Computed values

When tetragonal Cu2CdTiTe4 (I-42m, #121) (+0.5% uniaxial strain along [110]) is calculated with PBEsol, the strain-induced change in total energy is 0.093 meV/atom and the applied uniaxial stress (σ > 0 for tension) is 0.212 GPa.

We ran PBE on monoclinic Au3In2Bi (C2/m, #12) and found that its density of states within about 0.2 eV of the Fermi energy is 0.407 states/eV per atom.

We ran PET-OMat-S (machine-learned potential) on Si3P4 (P63/m) and found that its Hill-averaged shear modulus GH is 30.81 GPa, its VRH Young's modulus is 81.41 GPa, its stiffness matrix element C11 is 113.7 GPa, its stiffness matrix element C12 is 64.52 GPa, its stiffness matrix element C13 is 49.41 GPa and its stiffness matrix element C33 is 129.5 GPa.

We ran MACE-MPA-0 (machine-learned potential) on a two-dimensional structure of VReS4 (+4.5% uniaxial strain along a shortest lattice vector, other dimensions held) and found that its strain-induced change in total energy is 24.73 meV/atom and its uniaxial stress (tension positive) is 2.998 N/m.

When orthorhombic ordered Ge0.5Si0.5O2 (Pmn2_1, #31) is calculated with GW (G0W0 from PBE), the calculated direct band gap is 5.384 eV.

We ran MACE-MPA-0 (machine-learned potential) on hexagonal CeNiSn (P6_3/mmc, #194) and found that its ΔHf is -0.53 eV/atom.

We ran MACE-MPA-0 (machine-learned potential) on monoclinic VFe5Sn2Ge2 (Cm, #8) and found that its Hill-averaged shear modulus GH is 43.68 GPa and its VRH Young's modulus is 112.6 GPa.

When trigonal PbHfN2 (P3m1, #156) is calculated with PET-MAD-S 1.6+D3(BJ) (machine-learned potential), the ΔHf is -0.80 eV/atom.

We ran MACE-MPA-0+D3(BJ) (machine-learned potential) on trigonal Hg3Zn3S5Se (P3m1, #156) (-2% biaxial strain in the (0001) plane) and found that its strain-induced change in total energy is 5.658 meV/atom and its ⟨σ∥⟩ (tension positive) is -2.012 GPa.

We ran LDA+SOC on GaBNAs (P3m1) (at 1.5 GPa) and found that its density of states within about 0.2 eV of the Fermi energy is 0.208 states/eV per atom.

In experiments on Pt (Fm-3m), the shear modulus is 61 GPa (fcc), the Young's modulus is 165 GPa (fcc, 298 K, annealed), the C11 is 346.7 GPa (single crystal, 300 K) and the C12 is 245.8 GPa (single crystal, 300 K, inelastic X-ray scattering). When Pt is calculated with LDA, the density of states within about 0.2 eV of the Fermi energy is 1.748 states/eV per atom, the Fermi-surface average of vF is 4.452 10⁵ m/s, the Hill-averaged shear modulus GH is 72.74 GPa, the VRH Young's modulus is 202.7 GPa, the stiffness matrix element C11 is 383.7 GPa and the stiffness matrix element C12 is 282.0 GPa.

We ran SevenNet-0 (machine-learned potential) on trigonal SrCeO3 (P3m1, #156) and found that its stiffness matrix element C11 is 128.8 GPa, its stiffness matrix element C12 is 148.1 GPa, its stiffness matrix element C13 is 56.78 GPa, its stiffness matrix element C33 is 103.2 GPa and its stiffness matrix element C44 is 41.55 GPa.